Simulation summary

CuAu-ordered AlGaN₂ (P4̄m2, no. 115)
functional: PBEsol
remark: without LO-TO splitting
maximum zone-center phonon frequency (no LO-TO splitting): 687 cm^-1

tetragonal CuIr₂W (P4/mmm, no. 123), on the lattice of WIr2Al
functional: PBEsol
electronic density of states near the Fermi level (within about 0.2 eV): 0.753 states/eV per atom
mean carrier speed at the Fermi energy: 5.478 10⁵ m/s
Drude plasma energy ħω_p averaged over directions: 7.165 eV
in-plane Drude plasma frequency: 7.595 eV
intraband plasma frequency ωp (E ∥ c): 6.218 eV
orientationally averaged ρλ figure of merit: 6.173 10⁻¹⁶ Ω m²

tetragonal HfN₃Zr₂ (I4/mmm, no. 139)
functional: LDA
enthalpy of formation: -2.19 eV per atom

cubic H₈Nb₃Ti (Pm3̄m, no. 221)
functional: PBEsol
volumetric mass density: 6.176 g cm⁻³
average nearest-neighbor distance ⟨dNN⟩: 1.917 Å
lattice constant a: 4.481 Å
mean Ti–neighbor distance (8 nearest neighbors): 1.905 Å
mean Nb–neighbor distance (8 nearest neighbors): 1.952 Å

trigonal GaN₂Sc (P3m1, no. 156), -2% biaxial strain in the (0001) plane
functional: PBE
remark: doubtful
harmonic mean of the directional hole effective masses: 7.620 m0

RbAgBr2 (P4/mmm)
functional: PBEsol
remark: doubtful: the cell and its end members may not have kept one structure
formation energy referenced to the Fm3̄m phases of RbBr and AgBr: 179.5 meV per atom

Mg3PbSe4 (Pm-3m)
functional: PET-OMat-S (machine-learned potential)
volume per atom: 23.8 Å^3/atom

tetragonal Mg₂STe (P4̄m2, no. 115)
functional: PBEsol on HSE06 bands with spin–orbit coupling
isotropic average of the electron mobility at T = 300 K: 215.4 cm² V⁻¹ s⁻¹
electron mobility perpendicular to the c axis at 300 K: 200.1 cm² V⁻¹ s⁻¹
electron mobility μe in the c direction at 300 K: 246.2 cm² V⁻¹ s⁻¹
300 K hole mobility μp, avg. over crystal directions: 41.58 cm² V⁻¹ s⁻¹
μh (⊥ c, 300 K): 54.38 cm² V⁻¹ s⁻¹
μh,c (300 K): 15.97 cm² V⁻¹ s⁻¹

tetragonal AgIr₂Ti (P4/mmm, no. 123)
functional: PBEsol
volume per atom: 14.6 Å^3/atom

GaAl2N3 (P3m1)
functional: LDA (VWN)
computed band-gap energy: 3.03 eV
experimental value: GaAl2N3 (alloy, P63mc): band gap = 4.87 eV (film, optical transmittance and reflectance)

cubic ScZn (Fd3̄m, no. 227), on the lattice of LiZn
functional: PBEsol
average nearest-neighbor distance ⟨dNN⟩: 2.624 Å
mean distance between the scandium site and the 8 closest atoms: 2.624 Å

cubic Cu₂GaTa (Fm3̄m, no. 225)
functional: LDA
frequency of the lowest Γ-point optical mode (negative values denote imaginary frequencies): 155.5 cm^-1

rhombohedral CNbTi (R3m, no. 160)
functional: PBEsol
frequency of the lowest Γ-point optical mode (negative values denote imaginary frequencies): 219.8 cm^-1

rock-salt BaSe (Fm-3m), +1.5% biaxial strain in the (001) plane
functional: PBEsol
compression modulus: 36 GPa
experimental value: unstrained BaSe (Fm-3m): bulk modulus = 43.4 GPa

cubic Al₃Mo (Pm3̄m, no. 221)
functional: PBEsol
electronic density of states near the Fermi level (within about 0.2 eV): 0.782 states/eV per atom
mean carrier speed at the Fermi energy: 3.903 10⁵ m/s
spin polarisation near the Fermi level: 37.86 %
largest on-site spin moment: 0.600 Bohr magnetons
Drude plasma energy ħω_p averaged over directions: 5.615 eV
orientationally averaged ρλ figure of merit: 8.290 10⁻¹⁶ Ω m²

GeSiO4 (I-4)
functional: r2SCAN
volume per atom: 15.3 Å^3/atom